Q: What does DFT-PBEsol give for rhombohedral Cd1 La2 Mo1 O6 (R3̄) (ε_biax = -3% in the (0001) plane)?
A: The net moment is 0.20 μB/atom.

Q: What does DFT-PBE give for TiPtSi (F-43m) (-1% uniaxial strain along [001])?
A: The density is 8.803 g/cm³, the mean distance to the nearest neighbour is 2.551 Å, the shortest distance from Pt to its first shell of neighbours is 2.551 Å, the longest distance from Pt to its first shell of neighbours is 2.551 Å and the mean transverse strain is 0.377 %.

Q: What does SevenNet-0 (machine-learned potential) give for FeSi-type OsSi (P213)?
A: The volume is 13.8 Å³/atom.
When it is measured, the volume is 13.22 Å³/atom (diffraction).

Q: What does DFT-PBEsol give for HfV (P-6m2)?
A: The density of states within about 0.2 eV of the Fermi level is 1.412 states/eV per atom, the mean Fermi velocity is 2.388 10⁵ m/s, the spin polarisation near the Fermi level is 45.88 % and the largest spin moment on one atom is 0.958 μB.

Q: What does GFN1-xTB (tight binding) give for W2SSe3 (P3m1) (+0.5% uniaxial strain along [1-100])?
A: The energy relative to the unstrained cell is 0.285 meV/atom and the uniaxial stress, positive in tension is 0.938 GPa.

Q: What does DFT-PBEsol give for trigonal Hg2 S3 Se1 Zn2 (P3m1)?
A: The elastic constant C33 is 120.6 GPa, the elastic constant C44 is 18.73 GPa, the Poisson's ratio (Hill average) is 0.349, the longitudinal speed of sound in a polycrystal is 3.820 km/s, the transverse speed of sound in a polycrystal is 1.839 km/s and the elastic Debye temperature is 216.2 K.

Task: estimate the rigid-ion Morse (force field) result for BaSrTi2O6 (I4mm) (-2.4% biaxial strain in the (001) plane) (remark: doubtful).
Answer: volume 12.2 Å³/atom

Q: What does WC give for cubic ordered Hf₀.₂₅Zr₀.₇₅C (Pm3̄m)?
A: The computed band gap is 0.00 eV.

Task: estimate the DFT-PBE result for orthorhombic Nb1 Ni3 (Pmmn).
Answer: lattice constant a 4.253 Å, lattice constant b 5.112 Å, lattice constant c 4.551 Å, density 9.027 g/cm³, mean distance to the nearest neighbour 2.533 Å and shortest distance from Nb to its first shell of neighbours 2.560 Å
In the lab, Nb1 Ni3 (Pmmn) shows a = 4.26, b = 5.116, c = 4.565 Å (diffraction, on the paper's own axes).

Task: estimate the DFT-PBEsol result for hexagonal C2 Si1 Ti1 (P6₃mc) (same cell size and shape as ZrSiC₂).
Answer: mean distance to the nearest neighbour 2.007 Å and mean distance from the Ti site to its 4 nearest neighbours 2.094 Å

Q: What does DFT (LDA) give for rutile TiO₂ (P4₂/mnm) (remark: without LO-TO splitting)?
A: The top optical phonon is 816 cm-1.
Measurements on it find a highest zone-centre phonon of 826 cm⁻¹ (rutile, Raman).

Q: What does DFT-PBEsol give for rhombohedral Cr1 Hf1 N1 O1 (R3m)?
A: The lattice constant a is 3.108 Å, the lattice constant c is 14.63 Å, the density is 10.60 g/cm³ and the mean distance to the nearest neighbour is 2.077 Å.

Q: What does DFT (LDA) give for θ-Al₂O₃ (ε_biax = -3% in the (001) plane)?
A: The volume is 8.8 Å³/atom.
In experiments on unstrained Al2O3 (C2/m), the volume is 9.37 Å³/atom (diffraction).

Q: What does DFT (r2SCAN) give for GaP (R-3m) (+1% biaxial strain in the (11-20) plane)?
A: The lowest optical phonon at the zone centre (negative if imaginary) is 78.81 cm⁻¹, the mean electronic relative permittivity is 11.11 and the long-wavelength refractive index (mean over directions) is 3.333.
Measurements on unstrained GaP (F-43m) find an electronic permittivity of 9.11 (300 K) and a refractive index of 3.31.

Task: estimate the r²SCAN+D3(BJ) result for monoclinic Al1 B4 N3 P2 (Cm).
Answer: computed smallest direct gap 1.958 eV

Task: estimate the GFN1-xTB (tight binding) result for TaW6 (Fmmm) (remark: without LO-TO splitting).
Answer: top optical phonon 255 cm-1